Computed values

EAM (force field) predicts that Fe₂Co₃Pt (P-3m1) (uniaxially strained by +2.4% along [0001]) has an energy relative to the unstrained cell of 5.866 meV/atom and a uniaxial stress, positive in tension of 6.575 GPa.
MS-PBEl gives Sc₄PtZnAlGa (R3m) (remark: doubtful: it includes the strain energy of another functional's geometry) a formation energy of -0.69 eV/atom.
r2SCAN-L predicts that L12 FePd₃ (Pm-3m) has a volume of 14.6 Å³/atom.
DFT-LDA gives HfWSe₄ (P-3m1) a volume of 20.9 Å³/atom.
PBEsol+DMFT predicts that Sn2TiSe3Te3 (P3m1) has a largest lasting moment of a d shell in the paramagnet of 0.062 μB, a largest instantaneous moment of a d shell of 1.514 μB and a mass enhancement of the quasiparticles of 1.053.
rVV10 predicts that crystalline borazine (BNH₂) (P = 1 GPa) has a volume of 8.5 Å³/atom. Experimentally, BNH2 (P43212) at ambient pressure has a volume of 10.14 Å³/atom (diffraction).
DFT (r2SCAN) predicts that WIrNi₂Ge₂ (P4mm) has a formation energy of 0.02 eV/atom.
PET-OMAD-S (machine-learned potential) gives Ba₅Ga₅Si (P-6m2) (remark: without LO-TO splitting) a highest zone-center phonon of 204 cm-1.
SCAN predicts that BaGa₂Se₄ (Cccm) (under biaxial strain of +2.25% in the (010) plane) has a hole mass (harmonic mean over directions) of 0.629 m_e.
LAK gives Ti2MoGe2Si4 (C222) (remark: doubtful: it includes the strain energy of another functional's geometry) a formation energy of -0.31 eV/atom.
DFT (r2SCAN) gives CaAuO2 (Cmmm) a density of 8.033 g/cm³, a lattice constant a of 7.004 Å, a lattice constant b of 9.643 Å, a lattice constant c of 3.294 Å and a mean distance from the Ca site to its 6 nearest neighbours of 2.440 Å.
DFT (r2SCAN) predicts that La₂Bi₂In₂O (I4/mmm) has a density of 7.577 g/cm³, a mean distance to the nearest neighbour of 2.697 Å, a lattice constant a of 5.102 Å, a lattice constant c of 15.85 Å and a mean distance from the Bi site to its 2 nearest neighbours of 2.551 Å.
DFT (PBEsol) predicts that Na₂InAlS₄ (I-4) has a hole mass (harmonic mean over directions) of 0.737 m_e, a shear modulus (Hill average) of 10.53 GPa, a Young's modulus (Hill average) of 28.47 GPa, an elastic constant C11 of 69.83 GPa and an elastic constant C12 of 28.75 GPa.
rMS-RPBEl predicts that Li₂TlICl₂ (I-42m) (remark: doubtful) has an electron effective mass of 0.86 m_e.
DFT (PBEsol) gives ErMg2La (Fm-3m) a largest spin moment on one atom of 2.386 μB.
PET-OMat-S (machine-learned potential) predicts that Cr2Cu5Ni (I4/mmm) has an elastic constant C44 of 73.25 GPa, a Poisson's ratio (Hill average) of 0.347, a longitudinal speed of sound in a polycrystal of 4.771 km/s, a transverse speed of sound in a polycrystal of 2.310 km/s and an elastic Debye temperature of 333.5 K.